Calculated properties

Within MACE-MPA-0+D3(BJ) (machine-learned potential), La2STe2 (R-3m) (+1.5% biaxial strain in the (0001) plane) is found to have an average volume per atom of 35.0 Å³ per atom.
Sc2InAuSe4 (P2/m) was studied in PET-MAD-S 1.6 (machine-learned potential), where its average volume per atom equals 24.1 Å³ per atom.
Within r²SCAN, Pt5Ag (Cmmm) is found to have an average volume per atom of 15.6 Å³ per atom.
Within PBEsol, Fe8MnPd3 (Pmmm) is found to have an average volume per atom of 12.5 Å³ per atom.
Hf2Ni4Si4Zr (Immm) was studied in PBEsol, where its average volume per atom equals 13.8 Å³ per atom.
carbon dioxide phase I (at 1 GPa) was studied in r²SCAN+D4, where its average volume per atom equals 12.6 Å³ per atom. In the lab, CO2 (Pa-3) at ambient pressure shows a volume of 14.82 Å³/atom (150 K, diffraction).
Within r²SCAN+rVV10, MoSSe (Pm) is found to have an average volume per atom of 19.7 Å³ per atom.
Within rev-vdW-DF2, Te10Ti4Zr (P-3m1) is found to have an average volume per atom of 27.1 Å³ per atom.
Within r²SCAN+D3(BJ), magnesium germanium nitride (MgGeN2) (R-3m) is found to have an average volume per atom of 9.3 Å³ per atom.
Within r²SCAN, Na2AlGaTe4 (Pc) is found to have an average volume per atom of 33.8 Å³ per atom.
Within PBEsol, CdPb4S3Se2 (R3m) (+0.75% biaxial strain in the (11-20) plane) is found to have an average volume per atom of 25.6 Å³ per atom.
Within PBEsol, Co2W (C2/m) (at 12 GPa) is found to have an average volume per atom of 11.4 Å³ per atom.
CoPtCu5 (R3m) (-2.4% biaxial strain in the (0001) plane) was studied in PBEsol, where its average volume per atom equals 11.6 Å³ per atom.
Within r²SCAN+rVV10, TiAgPtAl (I-4m2) is found to have an average volume per atom of 15.5 Å³ per atom.
HgMgZr (P4/nmm) was studied in r²SCAN, where its average volume per atom equals 21.5 Å³ per atom.
Within SCAN+rVV10, Br6PdTe2 (P-1) is found to have an average volume per atom of 32.8 Å³ per atom.
Within r²SCAN-L, WOs2Ni (P4/mmm) is found to have an average volume per atom of 13.8 Å³ per atom.
As2BeCs4 (R-3m) was studied in HSE06, where its average volume per atom equals 43.7 Å³ per atom.
Within PET-OMAD-S (machine-learned potential), InGa4Al2Sb7 (R3m) (-1.5% biaxial strain in the (0001) plane) is found to have an average volume per atom of 28.9 Å³ per atom.
CuPt4Ti (F-43m) was studied in EAM (force field), where its average volume per atom equals 15.5 Å³ per atom.
GeO8Ti2Zr (Cm) (at 5 GPa) was studied in r²SCAN, where its average volume per atom equals 11.7 Å³ per atom.
Within HSE06, Ni3AgCu2Al2 (Pmmm) is found to have an average volume per atom of 12.3 Å³ per atom.
Ba2EuSb2 (P-3m1) was studied in HSE12, where its average volume per atom equals 42.4 Å³ per atom.
Within LDA, NbV4Rh (F-43m) (-1.5% uniaxial strain along [001]) is found to have an average volume per atom of 13.5 Å³ per atom.
CO5PuRb (P63/mmc) was studied in PBEsol, where its average volume per atom equals 15.2 Å³ per atom.
GaN5Sc3Y (Imm2) was studied in HSE06, where its average volume per atom equals 11.7 Å³ per atom.
SnTi2 (P63/mmc) (-3% uniaxial strain along [11-20]) was studied in HSE06, where its average volume per atom equals 17.7 Å³ per atom. In experiments on unstrained SnTi2 (P63/mmc), the volume is 17.81 Å³/atom (diffraction).
Si5Ge3Sn2 (Cm) (+0.75% uniaxial strain along [001]) was studied in GFN1-xTB (tight binding), where its average volume per atom equals 24.3 Å³ per atom.
CdHg3Te4 (I-42m) (+2% biaxial strain in the (100) plane) was studied in PBEsol, where its average volume per atom equals 34.8 Å³ per atom.
Within HSE06, defect chalcopyrite manganese selenogallate (+1% uniaxial strain along [001]) is found to have an average volume per atom of 25.6 Å³ per atom. When unstrained MnGa2Se4 (I-4) is measured, the volume is 24.76 Å³/atom (diffraction).
Within LDA, AsSb2Te4 (R-3m) is found to have an average volume per atom of 29.2 Å³ per atom.
InGa3As3Sb (P3m1) was studied in r²SCAN, where its average volume per atom equals 25.7 Å³ per atom.